First-principles data

| compound | symmetry | system | method | remark | result | experimental value |
|---|---|---|---|---|---|---|
| orthorhombic AlCuSe4Sn | Imma | - | DFT (PBEsol) | doubtful: the gap is so narrow that the bands may be crossed or inverted | calculated band gap 0.1 eV | AlCuSe4Sn (tetragonal): band gap 1.9 eV |
| orthorhombic Nb2O8VW | Cmmm | - | DFT (r2SCAN) | not the ground state | density of states within about 0.4 eV of the Fermi level 0.438 states/eV per atom; spin polarisation near the Fermi level 2.04 % | - |
| SrCuSb | P63/mmc | - | DFT (r2SCAN) | - | density 5.787 g/cm³; mean distance to the nearest neighbour 2.877 Å; lattice constant a 4.509 Å; lattice constant c 8.896 Å; mean distance from the Sb site to its 3 nearest neighbours 2.603 Å | a = 4.527, c = 8.749 Å (295 K, powder XRD) |
| Zn4P6N12S | I-43m | -1.5% uniaxial strain along [111] | hybrid DFT (HSE06) | doubtful | hole mass (harmonic mean over directions) 1.906 m_e | - |